Simulation summary

[PBE] WMoGeSi3 (space group Cm): calculated energy band gap = 0.0 eV
[PBE] BaSrHf2O6 (space group Fm-3m): calculated energy band gap = 3.6 eV
[HSE06] cubic AlSbO3 (space group Pm-3m): calculated energy band gap = 2.0 eV
[r2SCAN+D3(BJ)] cubic ordered HgTe0.75Se0.25 (space group P-43m), on the lattice of Cd4Te3Se: calculated energy band gap = 0.0 eV
[r2SCAN+D3(BJ)] hexagonal ordered In0.5Ga0.5Se (space group P-6m2): calculated energy band gap = 0.8 eV
[PBEsol] Ba2YTaO6 (space group Fm-3m): calculated energy band gap = 3.4 eV; vs lab value: band gap = 4.6 eV (powder, diffuse reflectance)
[LDA] Ge2BiSb3Te8 (space group R3m), +0.5% biaxial strain in the (0001) plane: calculated energy band gap = 0.0 eV
[LDA] WSTe (space group Cm), -0.8% uniaxial strain along [100]: calculated energy band gap = 0.8 eV
[HSE06] cubic perovskite lead metagermanate, +2% uniaxial strain along [001], other dimensions held: calculated energy band gap = 0.7 eV; vs lab value: PbGeO3 (phase not stated): optical gap = 3.94 eV (powder, nanostructure, flower-like microstructures of nanorods 100-300 nm wide, optical absorption edge)
[LDA] trigonal ordered Sn0.375Si0.625 (space group P3m1): calculated energy band gap = 0.0 eV
[r2SCAN] rhombohedral InB3N2As2 (space group R3m): calculated energy band gap = 0.0 eV
[WC] rutile tin(IV) oxide (space group P42/mnm), at 12 GPa: calculated energy band gap = 1.5 eV; vs lab value: SnO2 (P42/mnm) at ambient pressure: band gap = 3.6 eV (bulk)